Calculated properties

SrGeSSe in P4/mmm was studied in WC (remark: without LO-TO splitting), where its highest zone-center phonon equals 276 cm⁻¹.

YAu2Ga2 in I4/mmm was studied in r²SCAN+SOC, where its formation energy equals -0.68 eV per atom.

Within PBEsol, In2GaAlAs4 in P3m1 (on the lattice of In2GaAlP4) (remark: without LO-TO splitting) is found to have a highest zone-center phonon of 398 cm⁻¹.

Within r²SCAN+D3(BJ), AlB5Sb5As in Pm (remark: doubtful: it includes the strain energy of another functional's geometry) is found to have a formation energy of 0.24 eV per atom.

Within r2SCAN, Mn2InB2 in Cmmm is found to have a lowest optical phonon at the zone centre (negative if imaginary) of 92.78 cm⁻¹.

barium metatantalate (BaTa2O6) in P-31m was studied in BLYP (remark: without LO-TO splitting), where its highest zone-center phonon equals 729 cm⁻¹.

Within optB86b-vdW, TiV4AlC2 in P-6m2 is found to have a density of states within about 0.2 eV of the Fermi level of 0.937 states/eV per atom.

Within LDA, lithium azide (LiN3) in I4/mcm is found to have a mean electronic relative permittivity of 3.377, a long-wavelength refractive index (mean over directions) of 1.838, a birefringence (extraordinary less ordinary index) of -0.402 and a lowest optical phonon at the zone centre (negative if imaginary) of -84.14 cm⁻¹.

RhNiCu6 in P4/mmm was studied in HISS, where its density of states within about 0.2 eV of the Fermi level equals 0.316 states/eV per atom.

La2YF3At6 in Cm was studied in r²SCAN+D3(BJ), where its formation energy equals -2.68 eV per atom.

Pb2HgSSe2 in P3m1 was studied in HSE06, where its formation energy equals -0.36 eV per atom.

HfTaNbRu3 in P4mm was studied in HSE06 (remark: doubtful: it includes the strain energy of another functional's geometry), where its formation energy equals -0.58 eV per atom.

CoPdNi4 in P3m1 was studied in r2SCAN, where its formation energy equals 0.06 eV per atom.

RuNi3Si8 in Pm-3m was studied in HSE06, where its calculated band gap equals 0.00 eV.

La4Cu3Ge in Pmm2 (+2.4% biaxial strain in the (001) plane, other dimensions held) was studied in PET-MAD-S 1.6 (machine-learned potential), where its energy relative to the unstrained cell equals 11.27 meV/atom and its mean in-plane stress, positive in tension equals 2.926 GPa.

Within MACE-MPA-0 (machine-learned potential), AlInO3 in P6_3/mmc (remark: without LO-TO splitting) is found to have a highest zone-center phonon of 731 cm⁻¹.

BeCd2STe2 in Cm was studied in B3LYP, where its calculated smallest direct gap equals 2.225 eV.

α-elemental boron (-1.5% uniaxial strain along [11-20]) was studied in r2SCAN (remark: without LO-TO splitting), where its highest zone-center phonon equals 1201 cm⁻¹.

Measurements on ScNbO4 (monoclinic wolframite-type, P2/c) find a band gap of 4.8 eV (powder, UV-vis diffuse reflectance). ScNbO4 in C2/m was studied in HSE06, where its calculated band gap equals 4.90 eV.

BaPb2O3 in Immm was studied in MACE-MPA-0 (machine-learned potential), where its formation energy equals -1.60 eV per atom.

Mg3Cd3HfO8 in C2/m was studied in AM05 (remark: doubtful), where its hole mass (harmonic mean over directions) equals 0.772 m_e.

Within r2SCAN, Ga2BiSb in P-4m2 is found to have a volume of 30.4 Å³ per atom.

Within PBEsol, Cs2K2TiTe4 in C222 is found to have a mean electronic relative permittivity of 3.611 and a long-wavelength refractive index (mean over directions) of 1.900.

Within OFR2, Pd3Si in Pm-3m (on the lattice of Ni3Si) is found to have a density of states within about 0.2 eV of the Fermi level of 0.254 states/eV per atom and a mean Fermi velocity of 3.396 10⁵ m/s.

Mg2Cd2STe3 in Cm (-2.4% biaxial strain in the (001) plane) was studied in DD-r²SCANH, where its calculated smallest direct gap equals 2.534 eV.

Within HSE06, Sr3Lu2Ag2O5Se2 in I4/mmm is found to have a calculated band gap of 2.19 eV.

Sc2N in I4_1/amd was studied in LDA, where its density of states within about 0.2 eV of the Fermi level equals 1.000 states/eV per atom.

WVCSi in Pmm2 was studied in r2SCAN, where its density of states within about 0.2 eV of the Fermi level equals 0.532 states/eV per atom, its mean Fermi velocity equals 2.874 10⁵ m/s, its Drude plasma energy (mean over directions) equals 3.443 eV and its resistivity times mean free path, ρλ (mean over directions) equals 15.46 10⁻¹⁶ Ω m².

Within Stillinger-Weber (force field), HgZn7S6Te2 in P3m1 is found to have an elastic constant C44 of 25.70 GPa, a Poisson's ratio (Hill average) of 0.346, a longitudinal speed of sound in a polycrystal of 5.411 km/s, a transverse speed of sound in a polycrystal of 2.622 km/s and an elastic Debye temperature of 309.6 K.

CsKH2S2 in Pm was studied in r²SCAN+SOC, where its volume equals 27.7 Å³ per atom.

Experimentally, Si0.5Ge0.5 (alloy, amorphous) has an optical gap of 1.45 eV (film, hydrogenated a-Si,Ge:H, about 50 at.% Ge, glow discharge, Tauc plot). Within GW (G0W0 from r²SCAN), SiGe in P6_3mc is found to have a calculated band gap of 1.15 eV.

LaPd2Ga in R-3m was studied in AM05, where its calculated band gap equals 0.00 eV.